Simulation summary

rhombohedral CdSnPAs (R3m) (-0.8% uniaxial strain along [0001]) was studied in PET-OMat-S (machine-learned potential), where its volume equals 28 Å³ per atom.
Within PET-OMAD-S (machine-learned potential), hexagonal Ta6AlSiC4 (P-6m2) is found to have a volume of 13 Å³ per atom.
Na6ZnTl2 (C2/m) was studied in PET-MAD-S 1.6 (machine-learned potential) (remark: doubtful), where its volume equals 29 Å³ per atom.
Within revPBE, tetragonal zirconium monosulfide (P4/nmm) (-0.75% biaxial strain in the (001) plane) is found to have a volume of 18 Å³ per atom. In experiments on unstrained ZrS (P4/nmm), the volume is 19.88 Å³/atom (diffraction).
hexagonal KZnP (P63/mmc) (-1% biaxial strain in the (0001) plane) was studied in PET-OMat-S+D3(BJ) (machine-learned potential), where its volume equals 23 Å³ per atom. In experiments on unstrained KZnP (P63/mmc), the volume is 24.48 Å³/atom (diffraction).
SnGe (F-43m) was studied in PBE+D3(BJ), where its volume equals 29 Å³ per atom.
Fe2Co3Ni3 (Fmmm) was studied in EAM (force field), where its volume equals 11 Å³ per atom.
Within PBE, tetragonal lanthanum vanadate (I41/amd) (+1% biaxial strain in the (100) plane) is found to have a volume of 16 Å³ per atom. When unstrained LaVO4 (P21/c) is measured, the volume is 13.90 Å³/atom (293 K, diffraction).
B1 lead(II) telluride (+2.4% uniaxial strain along [001]) was studied in LDA, where its volume equals 33 Å³ per atom. When unstrained PbTe (Fm-3m) is measured, the volume is 33.90 Å³/atom (diffraction).
hexagonal TaCrMo2N4 (P-6m2) (-0.75% uniaxial strain along [11-20]) was studied in r2SCAN, where its volume equals 10 Å³ per atom.
Within MACE-MPA-0 (machine-learned potential), rhombohedral Sc3GaO6 (R3) (+2.4% uniaxial strain along [1-100]) is found to have a volume of 12 Å³ per atom.
Within MACE-MPA-0 (machine-learned potential), Ta (Im-3m) is found to have a volume of 18 Å³ per atom. As measured, it has a volume of 18.01 Å³/atom (diffraction).
Within LDA, hexagonal MgIn2GeO6 (P-6m2) (at 8 GPa) is found to have a volume of 11 Å³ per atom.
Within rev-vdW-DF2, monoclinic ruthenium(VIII) oxide (C2/c) (+0.75% biaxial strain in the (100) plane) is found to have a volume of 15 Å³ per atom.
MgCdTe2 (P-4m2) was studied in optB88-vdW, where its volume equals 35 Å³ per atom.
Within PET-OMAD-S (machine-learned potential), Ta5NbSb2 (P-4m2) (-1% biaxial strain in the (001) plane) is found to have a volume of 18 Å³ per atom.
monoclinic RuPdNi2Ge4 (Pm) was studied in SCAN, where its volume equals 14 Å³ per atom.
Within vdW-DF-cx, trigonal Li2PbSnS5 (P3m1) is found to have a volume of 20 Å³ per atom.
tetragonal PtHg2 (P4/mmm) was studied in r2SCAN, where its volume equals 23 Å³ per atom. As measured, it has a volume of 21.33 Å³/atom (diffraction).
tetragonal Sn3SSeTe (I4mm) was studied in RPBE, where its volume equals 31 Å³ per atom.
Within SevenNet-l3i5+D3(BJ) (machine-learned potential), rock-salt ZnO (Fm-3m) is found to have a volume of 10 Å³ per atom. As measured, ZnO (P63mc) has a volume of 11.90 Å³/atom (298 K, diffraction).
trigonal ordered In0.75Ga0.25Se0.75S0.25 (P3m1) (+2% biaxial strain in the (0001) plane) was studied in r2SCAN+D3(BJ), where its volume equals 28 Å³ per atom.
Within revPBE+D3(BJ), α-stannous oxide (-1.6% biaxial strain in the (001) plane) is found to have a volume of 17 Å³ per atom. Experiment gives unstrained SnO (P4/nmm) a volume of 17.48 Å³/atom (diffraction).
rhombohedral MgZn5O6 (R3) (+1% biaxial strain in the (0001) plane) was studied in PBE, where its volume equals 12 Å³ per atom.